How well do first-principles methods describe C6H16Br4Cu2N2 (P21/c)?

Volume
- calculated, r²SCAN+rVV10: 10.82 Å³/atom
- experiment: 11.35 Å³/atom (293 K, diffraction)